Computed values

* Al2CS (R3m), -0.5% uniaxial strain along [1-100]: PET-OMAD-S (machine-learned potential) minimum optical phonon frequency ω_min at the Γ point (imaginary modes negative) 141.6 cm^-1
* YAlN2 (I41/amd), on the lattice of YScN2: PET-OMat-S (machine-learned potential) (remark: without LO-TO splitting) top zone-centre optical mode 480 cm^-1
* Ta2CuAl (Pmmm): PW91 DOS near EF (about ±0.2 eV) 0.543 states/eV per atom
* RuCo3Si8 (R-3m): PET-OMAD-S (machine-learned potential) V/N 13 Å^3/atom
* InAl3AsP3 (Cm): DFT (PBEsol) calculated smallest valence-to-conduction band gap at the same k-point 1.663 eV
* AuBS2 (I-42d): PBE+D3(BJ) directionally averaged hole effective mass (harmonic mean) 0.621 mₑ
* perovskite BaSnO3: DFT (PBEsol) bulk modulus K 151 GPa [expt.: bulk modulus = 145.8 GPa (polycrystal, 95% dense, ultrasonic pulse-echo)]
* SnO, 2D sheet, +1% uniaxial strain in its plane, at right angles to a shortest lattice vector: DFT (PBEsol) (remark: doubtful) unit cell dimension b 3.808 Å
* LiTl2InF6 (Fm-3m), +1% uniaxial strain along [001]: PBE0@PBE calculated energy band gap 6.0 eV
* MgSe2O5 (C2/c): HSE06@PBE calculated energy band gap 4.7 eV
* V2WMoS8 (Pmm2), +1.6% biaxial strain in the (010) plane: r2SCAN meta-GGA calculated energy band gap 0.0 eV
* NbWSe3Te (P3m1), +2% uniaxial strain along [1-100], other dimensions held: r²SCAN+D3(BJ) calculated energy band gap 0.0 eV